formula; space group; case; observed; functional; remark; result
ordered Cd0.75Mg0.25S0.5Se0.5; Cmm2; -; -; GGA-PBEsol; -; incompressibility 56 GPa
Ag2CdSiSe4; Fmm2; -; -; GGA-PBE; -; energy relative to the I-4 ordering 11.75 meV/atom
ordered Hg0.125Zn0.875Te; Pm; biaxially strained by +3% in the (010) plane, cell otherwise fixed; -; r²SCAN; -; conduction-band effective mass 0.08 m₀
ordered ZnS0.5Se0.5; P-4m2; -; -; PW91; -; V/N 22 Å^3/atom
CaCu5-type LaCo5; -; biaxially strained by +2% in the (0001) plane, cell otherwise fixed; unstrained LaCo5 (CaCu5 type, P6/mmm): saturation moment per atom 1.18 μB (4.2 K); LDA; -; net magnetization 1.1 μB per atom
TiSiO4; C222_1; using the GeSiO4 cell parameters; -; GGA-PBEsol; -; conduction-band effective mass 2.70 m₀
fluorite TiO2; Fm-3m; -; TiO2 (P42/mnm): volume 10.38 Å³/atom (diffraction); GGA-PBE; -; V/N 9 Å^3/atom
ordered Si0.375Ge0.625; Pm; (010)-plane biaxial strain: +2%; -; GGA-PBEsol; -; direction-averaged in-plane stress σ_ip (positive for tension) 3.277 GPa
WSeTe; -; nanosheet; -; rev-vdW-DF2; -; computed band gap 1.3 eV
HfSnSe4; -; nanosheet, +2% uniaxial strain along the shortest lattice vector; -; optB86b-vdW; -; N(E) within ~0.2 eV of E_F 0.210 states/eV per atom
La2FeAlO6; P4/mmm; -; -; PET-OMat-S (machine-learned potential); without LO-TO splitting; highest-frequency Γ mode without LO–TO splitting 679 cm^-1
rutile SnO2; -; biaxially strained by +2.4% in the (110) plane, cell otherwise fixed; unstrained SnO2 (P42/mnm): highest zone-centre phonon 781 cm⁻¹ (Raman); r²SCAN+D3(BJ); without LO-TO splitting; highest-frequency Γ mode without LO–TO splitting 722 cm^-1
Li8S3O; Pm-3m; +1.5% biaxial strain in the (001) plane; -; GGA-PBEsol; -; "hole effective mass (harmonic mean over directions) 0.757 m₀; energy relative to the unstrained structure 2.006 meV/atom; direction-averaged in-plane stress σ_ip (positive for tension) 1.645 GPa"
KAg2BN2; I4/mmm; -; -; LDA; -; ΔE_f 0.0 eV atom⁻¹
ordered Si0.25Ge0.75O2; C2; -; -; PET-MAD-S 1.6 (machine-learned potential); -; V/N 15 Å^3/atom
HfV2MoN4; P2/m; biaxially strained by -2.4% in the (001) plane, cell otherwise fixed; -; GGA-PBE; -; "average nearest-neighbor distance 2.109 angstrom; shortest center-to-vertex distance in the V coordination polyhedron 2.101 angstrom; maximum distance from V to its first-shell neighbors 2.171 angstrom"
Cu2MnSn; Ama2; +1.5% uniaxial strain along [100]; -; PET-OMat-S (machine-learned potential); not the ground state; "energy relative to the unstrained structure 1.268 meV/atom; applied uniaxial stress (σ > 0 for tension) 1.811 GPa"
EuGd2S4; I-42d; -; -; PBE+U; -; largest on-site spin moment 6.870 μB
Ta2NbTiN4; P3m1; (0001)-plane biaxial strain: -0.5%; -; GGA-PBEsol; -; "unit-cell edge length a 2.927 angstrom; c-axis lattice parameter 21.77 angstrom; ρ_calc 11.49 g/cm³; average nearest-neighbor distance 2.161 angstrom; shortest center-to-vertex distance in the Ti coordination polyhedron 2.128 angstrom; maximum distance from Ti to its first-shell neighbors 2.147 angstrom"
rhombohedral BiFeO3; -; biaxially strained by +1% in the (0001) plane, cell otherwise fixed; -; GGA-PBE; doubtful; hole effective mass (harmonic mean over directions) 3.490 m₀
ordered In0.5Ga0.5AlO3; P-3m1; -; -; MACE-MPA-0 (machine-learned potential); -; ΔE_f -2.5 eV atom⁻¹
Ru2Ni3Zn; P4/mmm; -; -; MACE-MPA-0 (machine-learned potential); -; ΔE_f 0.0 eV atom⁻¹
alpha-LiAlO2; R-3m; -1.2% biaxial strain in the (0001) plane; unstrained LiAlO2 (P41212): volume 10.43 Å³/atom (345 K, diffraction); rSCAN; -; V/N 8 Å^3/atom
LiCuAl2; P-3m1; -; -; GGA-PBE; without LO-TO splitting; highest-frequency Γ mode without LO–TO splitting 422 cm^-1